MACE-MPA-0+D3(BJ) (machine-learned potential) predicts that MnReS<sub>4</sub> (P-1, triclinic) (uniaxially strained by -0.75% along [001]) has a strain-induced change in total energy of 0.497 meV/atom and a uniaxial stress (tension positive) of -1.222 GPa.

LAK gives Nb<sub>3</sub>RuCN<sub>2</sub> (I4mm, tetragonal) (remark: doubtful: it includes the strain energy of another functional's geometry) a ΔH<sub>f</sub> of -0.53 eV/atom.

PET-OMat-S (machine-learned potential) predicts that D022 tantalum trialuminide (uniaxially strained by -2% along [001]) has a strain-induced change in total energy of 4.707 meV/atom and a uniaxial stress (tension positive) of -4.893 GPa.

PBEsol predicts that AlGa2N3 (Cc) (-1% uniaxial strain along [100]) has an effective mass of electrons of 0.22 m0.

LDA predicts that Th<sub>3</sub>Si<sub>2</sub> (P4/mbm, tetragonal) has a density of states N(E) averaged over approximately E<sub>F</sub> ± 0.2 eV of 0.858 states/eV per atom.

revPBE gives CsTiICl2 (P4/mmm) a volume of 33.6 A^3/atom.

PBEsol gives ordered Hf<sub>0.25</sub>Zr<sub>0.75</sub>O<sub>2</sub> (C2/m, monoclinic) a theoretical lowest direct bandgap of 3.666 eV.

PET-OMat-S (machine-learned potential) gives gallium arsenide (GaAs) (P6<sub>3</sub>/mmc, hexagonal) an elastic Debye temperature θ<sub>D</sub> of 172.7 K. As measured, GaAs (F-43m) has a Debye temperature of 362 K (273.2 K, calorimetric).

PET-OMAD-S (machine-learned potential) predicts that β-germanium nitride (starting from the P63/m structure) has a volume of 12.4 A^3/atom.

PBE gives nickel oxide (NiO) (I-4m2, tetragonal) (remark: not the ground state) a volume of 11.0 A^3/atom. As measured, NiO (Fm-3m) has a volume of 9.08 Å³/atom (diffraction).

optB88-vdW gives 3R-LiTiS2 (R-3m) (remark: doubtful) a maximum local spin moment of 0.314 μB.

PBE predicts that scandium nitride (ScN) (P6<sub>3</sub>mc, hexagonal) (constrained to the InN lattice) has a lowest zone-center optical phonon frequency (negative if imaginary) of 168.5 1/cm.

PBE gives La9Mn8Fe2As10 (Immm) a maximum local spin moment of 3.150 μB.

LDA predicts that MgAlGaO<sub>4</sub> (Imma, orthorhombic) has a ΔH<sub>f</sub> of -2.82 eV/atom.

PBE predicts that Ta<sub>2</sub>CS (Amm2, orthorhombic) has a ΔH<sub>f</sub> of -0.35 eV/atom.

PET-MAD-S 1.6 (machine-learned potential) predicts that NaAlSi (P4/nmm, tetragonal) (remark: without LO-TO splitting) has a highest-frequency Γ mode without LO–TO splitting of 400 1/cm.

PET-OMAD-S (machine-learned potential) gives AuInSn (Amm2, orthorhombic) a volume of 24.0 A^3/atom.

PET-MAD-S 1.6 (machine-learned potential) gives MgGa<sub>2</sub>GeN<sub>4</sub> (Pmm2, orthorhombic) a lowest zone-center optical phonon frequency (negative if imaginary) of 144.0 1/cm.

LDA gives Nb<sub>2</sub>WMoS<sub>8</sub> (Cm, monoclinic) (uniaxially strained by -4.5% along [001]) (remark: doubtful) a density of states N(E) averaged over approximately E<sub>F</sub> ± 0.4 eV of 0.454 states/eV per atom.

PBEsol gives zincblende cadmium selenide (F-43m, cubic) a theoretical band gap E<sub>g</sub> of 0.47 eV. In experiments on it, the band gap is 1.7 eV (zincblende, 300 K).

PBE gives ordered InAs<sub>0.5</sub>Sb<sub>0.5</sub> (P4/mmm, tetragonal) a ΔH<sub>f</sub> of 0.02 eV/atom.

revPBE gives Sn<sub>2</sub>HfTiO<sub>6</sub> (Amm2, orthorhombic) (uniaxially strained by -2.4% along [001]) an effective mass of electrons of 0.98 m0.

PET-OMat-S (machine-learned potential) predicts that CaMgGeSe<sub>3</sub> (P-6, hexagonal) has a ΔH<sub>f</sub> of -0.89 eV/atom.

LAK predicts that BiTaS4 (P-6m2) has a theoretical band gap E<sub>g</sub> of 0.00 eV.

PET-OMat-S (machine-learned potential) predicts that zincblende cadmium sulfide has a longitudinal wave speed c<sub>L</sub> in a polycrystal of 4.133 km s⁻¹, a v<sub>t</sub> (polycrystal) of 2.011 km s⁻¹ and an elastic Debye temperature θ<sub>D</sub> of 226.7 K. In experiments on CdS (P63mc), the longitudinal speed of sound is 4.5 km/s (300 K). In experiments on CdS (hexagonal, P63mc), the Debye temperature is 215 K. In experiments on CdS (wurtzite, P63mc), the transverse speed of sound is 1.84 km/s.

PBEsol predicts that alpha-aluminum fluoride (R-3c, rhombohedral) (+1.5% [1-100]/[11-20] shear strain) has an ε(0) of 4.8. When unstrained AlF3 (R-3c) is measured, the static permittivity is 6.

r2SCAN gives zinc-blende CdTe (F-43m) (-1.5% biaxial strain in the (001) plane) a volume of 34.9 A^3/atom. Experiment gives unstrained CdTe (F-43m) a volume of 34.01 Å³/atom (diffraction).

PBEsol gives W<sub>2</sub>Ga<sub>2</sub>BC (Amm2, orthorhombic) a density of states N(E) averaged over approximately E<sub>F</sub> ± 0.2 eV of 0.449 states/eV per atom.

PBEsol predicts that β′-AgZn (Pm-3m, cubic) has a volume of 15.2 A^3/atom. Experiment gives AgZn (Pm-3m) a volume of 15.72 Å³/atom (diffraction).

PBE gives TaSiC<sub>2</sub> (P3m1, trigonal) a density of states N(E) averaged over approximately E<sub>F</sub> ± 0.2 eV of 0.281 states/eV per atom.

MACE-MPA-0+D3(BJ) (machine-learned potential) predicts that PrBiTe<sub>2</sub>Cl<sub>2</sub> (P4mm, tetragonal) (uniaxially strained by +0.5% along [110]) has a volume of 27.9 A^3/atom.

WC predicts that InGaPSb (R3m, rhombohedral) has a density of states N(E) averaged over approximately E<sub>F</sub> ± 0.2 eV of 0.158 states/eV per atom and an average Fermi velocity of 3.683 10⁵ m/s.